DFT results

compound & space group & case & theory & remark & computed E$_{g}$ [eV] & observed \\
\hline
wurtzite CdO & P63mc & -1% biaxial strain in the (0001) plane & PBE0 & - & 1.77 & unstrained CdO (rocksalt, Fm-3m): band gap 0.84 eV (300 K, indirect) \\
K2NiF4-type Sr$_{2}$MoO$_{4}$ & - & - & revPBE & - & 0.00 & band gap 0 eV (a metal, no gap) \\
SiGe & No. 12 & +1.5% biaxial strain in the (100) plane & PBE0@PBE & - & 1.50 & Si0.5Ge0.5 (alloy, amorphous): optical gap 1.43 eV (film, hydrogenated a-Si,Ge:H, about 50 at.% Ge, magnetron sputtered, Tauc plot) \\
ScNbVMo & No. 6 & +2.25% uniaxial strain along [100] & vdW-DF-cx & - & 0.00 & - \\
rutile hafnium oxide & No. 136 & - & GW (G0W0@LDA) & - & 5.88 & HfO2 (monoclinic, P21/c): band gap 5.8 eV \\
Bi2Te3 & - & sheet, +1.5% biaxial strain in its plane & DFT (PBE) & - & 0.80 & - \\
GaAlPSb & No. 25 & +1% biaxial strain in the (010) plane & WC & doubtful: the gap is so narrow that the bands may be crossed or inverted & 0.11 & - \\
orthorhombic Ca$_{3}$Mn$_{2}$O$_{7}$ & No. 36 & +3% uniaxial strain along [001], other dimensions held & DFT-LDA & - & 0.34 & unstrained Ca3Mn2O7 (Cmc21): band gap 1.29 eV (polycrystal, 295 K, diffuse reflectance) \\
Hf$_{2}$Se$_{3}$S & - & atomically thin sheet & PBE0@PBE & - & 1.98 & - \\
GeHf$_{5}$N$_{8}$ & No. 216 & - & r2SCAN meta-GGA & - & 1.19 & - \\
Ag$_{2}$ClBr & No. 166 & +3% biaxial strain in the (0001) plane & PBE0@PBE & - & 2.82 & - \\
CaHCl (calcium hydride chloride) & No. 129 & on the lattice of SrHCl & r2SCAN+rVV10 & - & 4.38 & - \\
MoAl$_{4}$ & No. 71 & at 2 GPa & DFT-LDA & - & 0.00 & - \\
WMoNi$_{2}$ & No. 25 & +1.6% biaxial strain in the (100) plane, other dimensions held & DFT-LDA & - & 0.00 & - \\
Ga2AlN3 & Imm2 & - & PBEsol+D3 & - & 2.53 & Ga2AlN3 (alloy, P63mc): band gap 4.09 eV (film, photoluminescence peak) \\
Sn$_{5}$C$_{4}$Ge & No. 160 & - & DFT-LDA & - & 0.00 & - \\
Ga$_{5}$P$_{4}$Sb & No. 82 & - & HSE06@PBE & - & 1.99 & - \\
orthorhombic Sb2Se3 & Pnma & - & HSE06@PBE & - & 1.35 & band gap 1.2 eV (300 K) \\
NaBiO$_{3}$ (sodium bismuthate) & No. 161 & - & DFT (PBEsol) & - & 0.56 & NaBiO3 (R-3): band gap 2.6 eV \\
ZrSe2 & P-3m1 & -4.5% uniaxial strain along [11-20], other dimensions held & HSE06 hybrid DFT & doubtful: so small a gap may close between the k-points & 0.05 & unstrained ZrSe2 (P-3m1): band gap 1.12 eV (single crystal, optical absorption) \\
Zr$_{4}$O$_{7}$Te & No. 25 & +1.2% uniaxial strain along [010] & r2SCAN+rVV10 & doubtful: the gap is so narrow that the bands may be crossed or inverted & 0.13 & - \\
VSi & No. 216 & - & r2SCAN meta-GGA & - & 0.00 & - \\
GaAlBi2 & P3m1 & +3% biaxial strain in the (0001) plane & DFT (PBE) & - & 0.00 & - \\
ScCu$_{3}$Se$_{3}$ & No. 148 & +3% biaxial strain in the (0001) plane & PBE0 & - & 2.54 & - \\